monoclinic C₆H₄ClNO in P2₁, #4 (pressurized to 1.5 GPa) was studied in mTASK (remark: doubtful), where its electron effective mass equals 4.94 m₀.
monoclinic Lu₂ScNbO₇ in Cm, #8 (cell parameters taken from Lu₂AlNbO₇) was studied in SCAN (remark: doubtful), where its electron effective mass equals 2.79 m₀.
Y2S3 in Ia-3 was studied in PBEsol, where its electron effective mass equals 0.56 m₀.
Within MN12-SX, cubic Cs₃AsS₄ (cesium tetrathioarsenate) in I4̄3m, #217 is found to have an electron effective mass of 0.43 m₀.
Within r2SCAN, Rb2Ge2Se5 in P21/c (on the lattice of K2Ge2Se5) is found to have an electron effective mass of 0.46 m₀.
orthorhombic W₃MoSe₆Te₂ in Pmm2, #25 (shear strain of +6.75% between the [010] and [001] directions) was studied in r2SCAN+rVV10, where its electron effective mass equals 0.59 m₀.
Within HSE06+D3, WSe2 in P-6m2 (at 4 GPa) is found to have an electron effective mass of 0.46 m₀.
Within r2SCAN, MgCd2Te3 in Cc (+0.5% uniaxial strain along [010]) is found to have an electron effective mass of 0.14 m₀.
hexagonal Al₄SiC₄ was studied in r2SCAN-L, where its electron effective mass equals 0.34 m₀.
Within PBEsol, monoclinic Bi₂S₃ (bismuth sulfide) in P2₁/m, #11 (cell parameters taken from Bi₂Se₃) (remark: doubtful) is found to have an electron effective mass of 0.31 m₀. In the lab, Bi2S3 (Pnma) shows an electron mass of 0.76 m_e (polycrystal, 3.4e+19 carriers per cm³, 295 K).
In2Al3As4Sb in Imm2 was studied in r2SCAN, where its electron effective mass equals 0.09 m₀.
monoclinic Ga₅P₃As₂ in C2, #5 (-1% (010) biaxial strain) was studied in rSCAN (remark: doubtful), where its electron effective mass equals 0.30 m₀.
Within LDA, orthorhombic Al₅GaP₅As in Pmm2, #25 (remark: doubtful) is found to have an electron effective mass of 0.32 m₀.
Within HSEsol, monoclinic Pb₂Sn₂HgS₅ in Cm, #8 is found to have an electron effective mass of 0.31 m₀.
Cu2InAlO4 in P2/m (-1% biaxial strain in the (100) plane) was studied in PBEsol+U, where its electron effective mass equals 0.49 m₀.
Within PBEsol, orthorhombic Sn₃GeO₈ in Pmmm, #47 (+1% (010) biaxial strain, out-of-plane dimension fixed) is found to have an electron effective mass of 0.16 m₀.